Calculated properties

With DFT-r2SCAN, we obtain for La₂MgO₄ in Cmce, #64 a cell volume per atom of 13.7 Å³/atom.
With DFT-r2SCAN, we obtain for Cs3YAs2O6 in P-3m1 a formation energy of -2.16 eV atom⁻¹.
With vdW-DF3-opt2, we obtain for TiP₂S₆ in Fdd2, #43 a cell volume per atom of 24.4 Å³/atom. When it is measured, the volume is 24.13 Å³/atom (diffraction).
With DFT-PBEsol, we obtain for Au in Ag at 540 °C a binding energy between a solute atom and a vacancy of 0.0191 eV, a solute–vacancy exchange barrier of 0.832 eV and a solute relaxation volume (ΔV_rel) of 0.232 Å^3.